InAl3TeSe3 (space group Cm); PET-OMat-S+D3(BJ) (machine-learned potential); bulk modulus K 24 GPa
WAl (space group Pm-3m); MS1; formation energy per atom 0.34 eV per atom
SrZn2F6 (space group P-31m); DFT (PBEsol); lowest ω_opt(Γ) (< 0 if imaginary) 93.72 cm^-1; orientationally averaged electronic relative permittivity ε_r,∞ 2.320; long-wavelength refractive index n_∞ averaged over polarisation directions 1.523; birefringence Δn (n_e − n_o) -0.029
cubic TiRuRhSn (space group F-43m, no. 216); DFT (PBEsol) (remark: doubtful: the cell is unstable against strain in DFT); elastic stiffness c11 139.3 GPa; elastic stiffness c12 250.0 GPa; elastic stiffness c44 63.26 GPa
Ta4Ti3 (space group P6/mmm); SevenNet-l3i5 (machine-learned potential); elastic stiffness c44 37.22 GPa; Poisson's ratio (Voigt–Reuss–Hill average) 0.410; speed of sound (longitudinal, polycrystalline) 4.290 km s⁻¹; polycrystalline shear wave velocity 1.673 km s⁻¹; Debye temperature (elastic) 216.5 K
monoclinic In3Ga3Sb5P (space group Cm, no. 8); DFT (r2SCAN); average volume per atom 30.3 Å³/atom
Mg4Zn2S4TeSe (space group Cm); M06-HF; calculated direct band gap 7.867 eV
tetragonal Nb2Co (space group I4/mcm, no. 140); MS-B86bl; average volume per atom 15.3 Å³/atom
trigonal HfPtTi2S8 (space group P3m1, no. 156); LC-ωPBE; calculated E_gap 5.29 eV
orthorhombic LuPb (space group Cmcm, no. 63); hybrid DFT (HSE06) (remark: without LO-TO splitting); highest Γ-point phonon frequency 126 cm^-1
orthorhombic CsYHgSe3 (space group Cmcm, no. 63); DFT (PBEsol); average volume per atom 30.4 Å³/atom [experiment: volume = 30.65 Å³/atom (153 K, diffraction)]
Sr2CaAu (space group P4mm); SevenNet-0 (machine-learned potential); lowest ω_opt(Γ) (< 0 if imaginary) 34.57 cm^-1
orthorhombic IrOI2 (space group Immm, no. 71); vdW-DF3-opt2; average DOS within approximately ±0.2 eV of the Fermi level 0.646 states/eV per atom; average v_F 4.760 10⁵ m/s
tetragonal WTi2Al (space group P4_2/mmc, no. 131); EAM (force field); bulk modulus K 146 GPa
tetragonal Ca6MgCd3Ga2 (space group I4mm, no. 107); DFT (PBEsol) (remark: without LO-TO splitting); highest Γ-point phonon frequency 212 cm^-1
tetragonal Y3Zn (space group P4/mmm, no. 123); DFT (LDA); average DOS within approximately ±0.2 eV of the Fermi level 1.138 states/eV per atom; average v_F 2.760 10⁵ m/s
orthorhombic HfTiN2 (space group Pmmn, no. 59); r²SCAN+SOC; average DOS within approximately ±0.2 eV of the Fermi level 0.356 states/eV per atom
wurtzite gallium phosphide, ε_biax = -2.25% in the (11-20) plane, all other strains zero; DFT (r2SCAN); strain energy 15.23 meV/atom; half-trace of the in-plane stress tensor (compression negative) -5.476 GPa
cubic MgS2 (space group Pa-3, no. 205), (001) biaxial strain, ε = +1%; vdW-DF3-opt2; calculated E_gap 2.28 eV
trigonal InSi2HS (space group P3m1, no. 156); r²SCAN+rVV10 (remark: doubtful: two programs disagree under rev-vdW-DF2); hole effective mass (harmonic mean over directions) 0.337 m₀
trigonal Ga2AlP2As (space group P-3m1, no. 164), at 3 GPa; DFT (PBEsol) (remark: without LO-TO splitting); highest Γ-point phonon frequency 291 cm^-1
hexagonal TiMoCAs (space group P6_3mc, no. 186); DFT (r2SCAN); average volume per atom 13.2 Å³/atom
CsTlCu2Br3Cl (space group P1), +1.2% biaxial strain in the (001) plane; DFT (r2SCAN); lattice parameter a 6.831 Å; unit-cell edge length b 7.134 Å; cell parameter along the c axis 7.132 Å; density 4.459 g/cc; mean NN distance 2.478 Å; shortest center-to-vertex distance in the Cl coordination polyhedron 2.125 Å
rhombohedral GaAl4N2As3 (space group R3m, no. 160), (0001) biaxial strain, ε = +1.5%; DFT (r2SCAN); strain component in the direction normal to (0001) -0.702 %
cubic Nb3VFe4Sb4 (space group P-43m, no. 215); HSEsol+SOC; calculated E_gap 1.19 eV
SrSbBiO6 (space group P312), -3% uniaxial strain along [11-20]; r²SCAN0; calculated direct band gap 4.527 eV
Ga4Al2NSb5 (space group P3m1); DFT (r2SCAN); density 5.039 g/cc; mean NN distance 2.487 Å; lattice parameter a 4.207 Å; cell parameter along the c axis 20.54 Å; average of the 4 shortest interatomic distances from the N site 2.330 Å
tetragonal SrAgO2 (space group P4/mmm, no. 123); hybrid DFT (HSE06); average DOS within approximately ±0.2 eV of the Fermi level 0.127 states/eV per atom; isotropic shear modulus μ (Hill approximation) 51.00 GPa; E_Hill 131.2 GPa; elastic stiffness c11 269.2 GPa; elastic stiffness c12 113.5 GPa; elastic stiffness c13 24.41 GPa
Y2Cl3I3 (space group P-6); DFT (PBEsol); CBM effective mass 0.93 m₀
AuCoO2 (space group R-3m); SevenNet-l3i5 (machine-learned potential); average volume per atom 12.0 Å³/atom
tetragonal KTl2NbSe4 (space group I-42m, no. 121); PET-MAD-S 1.6 (machine-learned potential); lowest ω_opt(Γ) (< 0 if imaginary) 31.35 cm^-1
orthorhombic V2Al (space group Cmcm, no. 63); PET-MAD-S 1.6 (machine-learned potential) (remark: without LO-TO splitting); highest Γ-point phonon frequency 392 cm^-1